{"formula": "Pd₃Co₂", "sg": "Cmmm", "case": "parallel magnetic moments", "xc": "DFT-LDA", "largest spin moment on one atom [μB]": 1.859}
{"formula": "Sr2NiO4", "sg": "I4/mmm", "case": "spins alternating (101) planes", "xc": "HSE", "largest spin moment on one atom [μB]": 0.645}
{"formula": "C2H8CoN2O4Te2", "sg": "P21/c", "case": "at 8 GPa", "xc": "r2SCAN+rVV10", "largest spin moment on one atom [μB]": 2.542}
{"formula": "MnHfF₆", "sg": "Fm3̄m", "case": "parallel magnetic moments", "xc": "DFT-LDA", "largest spin moment on one atom [μB]": 4.555}
{"formula": "CuGeF4", "sg": "C2/c", "xc": "r²SCAN", "largest spin moment on one atom [μB]": 0.752}
{"formula": "U₂RuGa₈", "sg": "P4/mmm", "case": "under uniaxial strain of +0.8% in the [001] direction", "xc": "mBEEF", "remark": "not the ground state; doubtful", "largest spin moment on one atom [μB]": 2.056}
{"formula": "lanthanum orthoferrite", "sg": "R3̄c", "case": "+−+− spin arrangement", "observed": "LaFeO3 (Pnma): ordered moment 4.6 μB (for Fe)", "xc": "GGA-PBEsol", "remark": "doubtful", "largest spin moment on one atom [μB]": 3.354, "energy relative to the parallel start [meV per Fe atom]": 287.7}
{"formula": "Cs₄CrSe₄", "sg": "I4̄2m", "xc": "GGA-PBEsol", "largest spin moment on one atom [μB]": 1.987, "magnetocrystalline anisotropy (positive for an easy axis) [meV/atom]": 0.003, "magnetocrystalline anisotropy per volume (positive for an easy axis) [MJ/m³]": 0.013, "orbital moment of the most magnetic element [μB]": -0.031}
{"formula": "VSnO₄", "sg": "I4₁md", "case": "+−+− spin arrangement", "xc": "PBEsol+U", "largest spin moment on one atom [μB]": 0.960, "energy relative to the parallel start [meV per V atom]": 1.666}
{"formula": "CrVO4-type PVO4", "sg": "Cmcm", "case": "spins up-up-down-down", "observed": "PVO4 (Cmcm): ordered moment 0.8 μB (for V, at 2 K, by neutron diffraction, on a powder)", "xc": "HSE03", "largest spin moment on one atom [μB]": 1.875}
{"formula": "ZnMn2TiO6", "sg": "R3", "case": "+1.5% biaxial strain in the (0001) plane", "xc": "r2SCAN+rVV10", "largest spin moment on one atom [μB]": 4.156, "energy relative to the unstrained cell [meV/atom]": 5.329, "mean in-plane stress, positive in tension [GPa]": 5.606}
{"formula": "C₅H₁₀N₂NiO₈", "sg": "P1̄", "case": "under 4 GPa", "xc": "DD-RSH-CAM", "largest spin moment on one atom [μB]": 1.826}
{"formula": "graţianite (MnBi₂S₄)", "case": "AFM, alternating (001) planes", "xc": "TASK", "largest spin moment on one atom [μB]": 4.549}
{"formula": "K₂BaIrO₄", "sg": "I4̄m2", "case": "(001) plane strained biaxially by +2%", "xc": "r²SCAN", "largest spin moment on one atom [μB]": 1.672, "energy relative to the unstrained cell [meV/atom]": 7.340, "mean in-plane stress, positive in tension [GPa]": 3.432}
{"formula": "Ba₂NiN₂", "sg": "I4/mmm", "xc": "optB88-vdW", "largest spin moment on one atom [μB]": 0.919}
{"formula": "Ca2LaRuO6", "sg": "C2/m", "xc": "GGA-PBEsol", "largest spin moment on one atom [μB]": 1.967}
{"formula": "Sr₃Ir₂CrO₉", "sg": "Cmcm", "xc": "PBE+U", "largest spin moment on one atom [μB]": 2.830}
{"formula": "KFeO₆Cl", "sg": "P312", "case": "under 5 GPa", "xc": "B1WC", "largest spin moment on one atom [μB]": 1.757}
{"formula": "MgMn₄S₃Se₂", "sg": "R3m", "xc": "HSE12", "remark": "not the ground state", "largest spin moment on one atom [μB]": 4.630}
{"formula": "Cs₂RbMnO₄", "sg": "Imm2", "case": "up-up-down spin configuration", "xc": "r²SCAN", "largest spin moment on one atom [μB]": 1.689, "energy relative to the parallel start [meV per Mn atom]": 0.354}
{"formula": "Cs₂KTbCl₆", "sg": "P4/mmm", "case": "P4/mmm ordering, 67% unlike pairs", "xc": "r2SCAN50", "largest spin moment on one atom [μB]": 6.015}
{"formula": "Ni₂CoGaO₆", "sg": "R3", "case": "(0001) plane strained biaxially by +2%", "xc": "r²SCAN", "largest spin moment on one atom [μB]": 1.454, "energy relative to the unstrained cell [meV/atom]": 9.134, "mean in-plane stress, positive in tension [GPa]": 8.204}
{"formula": "CaCu3O4", "sg": "Cmmm", "case": "-1.5% uniaxial strain along [010]", "xc": "HSE", "remark": "doubtful", "largest spin moment on one atom [μB]": 0.648}
{"formula": "Rb₂UBr₆", "sg": "Fm3̄m", "xc": "GGA-PBEsol", "largest spin moment on one atom [μB]": 1.924}
{"formula": "CsNiO₂", "sg": "Cmcm", "case": "FM ordering", "xc": "HSE", "largest spin moment on one atom [μB]": 0.551}
{"formula": "beta-O", "sg": "R-3m", "case": "+2% biaxial strain in the (0001) plane", "xc": "r2SCAN+D3(BJ)+SOC", "largest spin moment on one atom [μB]": 0.831, "largest orbital moment on one atom, in size [μB]": 0.000}
{"formula": "C₁₂H₁₄MnN₄O₁₄", "sg": "P1̄", "case": "under 1.5 GPa", "xc": "HSE", "largest spin moment on one atom [μB]": 4.141}
{"formula": "C₁₄H₂₂CuN₄", "sg": "P1̄", "case": "under 1 GPa", "xc": "r2SCAN+D3(BJ)-ATM", "largest spin moment on one atom [μB]": 0.614}
{"formula": "CdCr₂GeO₆", "sg": "R3", "case": "keeping the CdCr₂SnO₆ lattice", "xc": "WC", "largest spin moment on one atom [μB]": 2.628}
{"formula": "lithium chromite", "sg": "C2/m", "observed": "LiCrO2 (R-3m): ordered moment 2.68 μB (for Cr, give or take 0.13)", "xc": "LDA+U", "largest spin moment on one atom [μB]": 2.784}
{"formula": "BaPbMnO₄", "sg": "I4mm", "xc": "DFT-LDA", "largest spin moment on one atom [μB]": 2.502}
{"formula": "CdMnS₂", "sg": "Cm", "case": "+1% biaxial strain in (100), no Poisson relaxation", "xc": "GGA-PBEsol", "largest spin moment on one atom [μB]": 4.118, "energy relative to the unstrained cell [meV/atom]": 1.751, "mean in-plane stress, positive in tension [GPa]": 1.343}